We ran LDA on the (110) surface plane of zinc-blende ZnO (4.9 Å thick) and found that its ionization potential (IP) is 6.33 eV. In experiments on ZnO (P63mc), the ionisation energy is 7.92 eV. We ran HSE06 on a nanosheet of ordered Mg₀.₅Cd₀.₅I₂ and found that its ionization potential (IP) is 6.95 eV. When the (010) surface plane of ordered In₀.₆Ga₀.₄P₀.₆As₀.₄ (Imm2, #44) (4.1 Å thick) is calculated with PBEsol, the ionization potential (IP) is 4.94 eV. When the (100) surface of Ba2CdAs2 (Cmc21) (6.8 Å film) is calculated with HSE06@PBE, the ionization potential (IP) is 3.82 eV. We ran r2SCAN+D3(BJ) on a nanosheet of ordered In₀.₅Ga₀.₅S₀.₅Se₀.₅ (R3m, #160) (1L) (remark: doubtful) and found that its ionization potential (IP) is 6.61 eV. We ran PBEsol on a (110)-oriented film of ZnSnSb₂ (thickness ~9 Å, As replacing the outermost Sb atoms) and found that its ionization potential (IP) is 4.75 eV. When the (001) surface plane of AgTcO₄ (I4₁/a, #88) (11.1 Å thick) is calculated with WC, the ionization potential (IP) is 6.76 eV. When a nanosheet of CaCl₂ (R-3m, #166) (layer count 5) is calculated with rev-vdW-DF2, the ionization potential (IP) is 8.00 eV. When the (111) surface plane of Cu₂O (Pn-3m, #224) (10.0 Å thick) is calculated with PBE, the ionization potential (IP) is 4.82 eV. Experimentally, it has an ionisation energy of 5.54 eV (cuprite, simple cubic, (111) face, 300 K, photoemission with 6 eV laser light). When the (10-10) surface plane of Sr₂MgH₆ (P-3m1, #164) (14.1 Å thick) is calculated with PBEsol, the ionization potential (IP) is 2.78 eV. When the (100) surface plane of ordered Ba₀.₅Sr₀.₅HfO₃ (I-42m, #121) (8.8 Å thick) is calculated with PBE, the ionization potential (IP) is 5.74 eV. When a nanosheet of ordered GeS₀.₅Se₀.₅ (Pmc2₁, #26) (layer count 2) is calculated with PBEsol (remark: doubtful), the ionization potential (IP) is 4.78 eV. In the lab, GeS0.5Se0.5 (alloy, Pnma) shows an ionisation energy of 5.6 eV (XPS).